{"compound": "LiGaH", "space_group": "R-3m", "method": "HSE06", "remark": "doubtful: it includes the strain energy of another functional's geometry", "ΔHf [eV per atom]": -0.23}
{"compound": "MgAl2Se4", "space_group": "I-42m", "method": "r2SCAN+D3(BJ)", "remark": "doubtful: it includes the strain energy of another functional's geometry", "ΔHf [eV per atom]": -1.14}
{"compound": "TiMoGe2Si2", "space_group": "Amm2", "method": "r2SCAN", "ΔHf [eV per atom]": -0.26}
{"compound": "Ni2AuSi", "space_group": "P4/mmm", "method": "PBEsol", "ΔHf [eV per atom]": -0.21}
{"compound": "NaAlHfO4", "space_group": "I-4", "method": "HSE06", "ΔHf [eV per atom]": -3.00}
{"compound": "ZrHf2Mo", "space_group": "P4/mmm", "method": "PET-OMat-S (machine-learned potential)", "ΔHf [eV per atom]": 0.01}
{"compound": "BaSr3Cl4I4", "space_group": "I4mm", "method": "LDA", "ΔHf [eV per atom]": -2.36}
{"compound": "In4BSb5", "space_group": "Imm2", "method": "r2SCAN", "ΔHf [eV per atom]": -0.02}
{"compound": "Au2AgIn", "space_group": "I4/mmm", "method": "RPA@r2SCAN", "remark": "doubtful: it includes the strain energy of another functional's geometry", "ΔHf [eV per atom]": -0.14}
{"compound": "YAg2Al", "space_group": "P63/mmc", "method": "r2SCAN", "ΔHf [eV per atom]": -0.35}
{"compound": "WTiC2", "space_group": "P-6", "method": "optB86b-vdW", "ΔHf [eV per atom]": -0.03}
{"compound": "PbB2Se3S", "space_group": "C2", "method": "SCAN", "remark": "doubtful: it includes the strain energy of another functional's geometry", "ΔHf [eV per atom]": -0.35}
{"compound": "ordered Si0.125Ge0.875", "space_group": "P-4m2", "method": "LDA", "ΔHf [eV per atom]": 0.01}
{"compound": "TiMoCu2Ge4", "space_group": "P4mm", "method": "TPSS", "remark": "doubtful: it includes the strain energy of another functional's geometry", "ΔHf [eV per atom]": -0.24}
{"compound": "TlCd2BO3BrCl", "space_group": "R3", "method": "MACE-MPA-0 (machine-learned potential)", "ΔHf [eV per atom]": -1.57}
{"compound": "CaLa2AgAl3Ge2", "space_group": "Amm2", "method": "AM05", "ΔHf [eV per atom]": -0.56}
{"compound": "Sr2PbO4", "space_group": "I4/mmm", "method": "PBEsol+D3(BJ)", "remark": "doubtful: it includes the strain energy of another functional's geometry", "ΔHf [eV per atom]": -2.13, "experimental value": "Sr2PbO4 (Pbam): formation enthalpy -1565 kJ/mol, or -2.317 eV/atom (powder, 298.15 K, isoperibol solution calorimetry in 6M HCl)"}
{"compound": "KAg2PTe4", "space_group": "I-42m", "method": "WC", "ΔHf [eV per atom]": -0.11}
{"compound": "LiTlInNbTe4", "space_group": "I222", "method": "LDA", "remark": "doubtful: it includes the strain energy of another functional's geometry", "ΔHf [eV per atom]": -0.27}
{"compound": "Ni3GaSi2", "space_group": "P6/mmm", "method": "r2SCAN", "ΔHf [eV per atom]": -0.46}
{"compound": "NbV3O10", "space_group": "Pm", "method": "OFR2", "remark": "doubtful: it includes the strain energy of another functional's geometry", "ΔHf [eV per atom]": -2.46}
{"compound": "Ta2Ti4C3", "space_group": "P3m1", "method": "r2SCAN+SOC", "ΔHf [eV per atom]": -0.73}
{"compound": "Rb2KPdCl6", "space_group": "I4/m", "method": "HSE06", "ΔHf [eV per atom]": -1.42}
{"compound": "KYSe2", "space_group": "P-3m1", "method": "BLYP", "ΔHf [eV per atom]": -1.95}
{"compound": "AcLaTl2S4", "space_group": "P2/m", "method": "SG4", "ΔHf [eV per atom]": -1.42}
{"compound": "CaNi3B", "space_group": "P4mm", "method": "optPBE-vdW", "ΔHf [eV per atom]": -0.27}
{"compound": "CeSnO4", "space_group": "P4/nmm", "system": "2 + 2 superlattice", "method": "LDA", "ΔHf [eV per atom]": -2.80}
{"compound": "ZnHg3SeTe3", "space_group": "R3m", "method": "PET-OMat-S (machine-learned potential)", "ΔHf [eV per atom]": -0.23}
{"compound": "Hf2CuSn", "space_group": "P4/mmm", "method": "PBEsol", "ΔHf [eV per atom]": -0.23}
{"compound": "Cd2SnGeAs4", "space_group": "I-4", "method": "TM", "ΔHf [eV per atom]": -0.04}
{"compound": "Hf4Al2CB", "space_group": "P-3m1", "method": "PET-MAD-S 1.6 (machine-learned potential)", "ΔHf [eV per atom]": -0.60}
{"compound": "Zn3CdBi2P2N8", "space_group": "P1", "method": "HSE06", "ΔHf [eV per atom]": -0.03}